compound  symmetry  case  experiment  functional  remark  highest Γ-point phonon frequency [cm^-1]
trigonal PbHfN2  P3m1, #156  -  -  PBE+D3(BJ)  without LO-TO splitting  715
hexagonal Cr2PAs  P-6m2, #187  -  -  PET-OMat-S (machine-learned potential)  without LO-TO splitting  299
4H-silicon carbide  -  -  SiC (3C (zinc blende), F-43m): highest zone-centre phonon 797.5 cm⁻¹ (292 K, FTIR reflectance)  GGA-PBEsol  without LO-TO splitting  910
tetragonal TiRuIrAl  P4mm, #99  at p = 9 GPa  -  optB88-vdW  without LO-TO splitting  417
trigonal Fe8PtNi3  P-3m1, #164  -  -  MACE-MPA-0 (machine-learned potential)  without LO-TO splitting  216
cubic CaPt2Cd  Fm-3m, #225  -  -  PET-OMat-S (machine-learned potential)  without LO-TO splitting  222
tetragonal BaCaTi2O6  P4mm, #99  -  -  MACE-MPA-0 (machine-learned potential)  without LO-TO splitting  842
orthorhombic InAlPBi  Pmm2, #25  -  -  GGA-PBE  without LO-TO splitting  334
tetragonal Nb6PtAl  P-4m2, #115  -  -  PET-OMat-S (machine-learned potential)  without LO-TO splitting  285
galena (lead sulfide)  Fm-3m, #225  +2.4% uniaxial deformation along [001]  unstrained PbS (Fm-3m): highest zone-centre phonon 65 cm⁻¹ (at 300 K)  GGA-PBEsol  without LO-TO splitting  79
trigonal Ge7C  P3m1, #156  -  -  PET-MAD-S 1.6 (machine-learned potential)  without LO-TO splitting  634
orthorhombic Sr2ZrSnO6  Pmm2, #25  -  -  SevenNet-l3i5 (machine-learned potential)  without LO-TO splitting  742
zinc-blende ZnS  F-43m  +3% biaxial strain in the (001) plane, other dimensions held  unstrained ZnS (F-43m): highest zone-centre phonon 278 cm⁻¹ (at 16 K, by Raman scattering)  GGA-PBE  without LO-TO splitting  236
tetragonal ZrBrCl  P4/nmm, #129  -  -  PET-OMat-S (machine-learned potential)  without LO-TO splitting  224
orthorhombic silver nitrite  Imm2, #44  +1.2% uniaxial deformation along [100]  -  LDA  without LO-TO splitting  1304
D022 tantalum trialuminide  -  -  -  GGA-PBEsol  without LO-TO splitting  360
TaNbC2  R-3m  -  -  GGA-PBE  without LO-TO splitting  653
monoclinic BaLaSi4  P2/m, #10  -  -  PET-OMAD-S (machine-learned potential)  without LO-TO splitting  422
hexagonal NaMo3O9  P6/mmm, #191  -  -  PET-OMAD-S (machine-learned potential)  without LO-TO splitting  838
rhombohedral magnesium germanium nitride  R3m, #160  -  -  GGA-PBE  without LO-TO splitting  794
monoclinic Pb2Si3C5  Cm, #8  -  -  PET-OMat-S (machine-learned potential)  without LO-TO splitting  806
tetragonal Fe3CoPtNi  P4mm, #99  -  -  EAM (force field)  doubtful: it relaxed to a cell whose proportions differ from the given one's by over 8%; without LO-TO splitting  284
cubic Cs4SnS4  P-43m, #215  +3.6% biaxial strain parallel to (001), zero out-of-plane strain  -  GGA-PBEsol  without LO-TO splitting  313
C3Si  P3m1  +2.4% shear strain between [0001] and [1-100]  -  GGA-PBEsol  without LO-TO splitting  1104